How well do first-principles methods describe Pb5Ga3F19 (I4cm)?

Volume
- calculated, r2SCAN meta-GGA: 14.47 Å³/atom
- experiment: 14.15 Å³/atom (298 K, diffraction)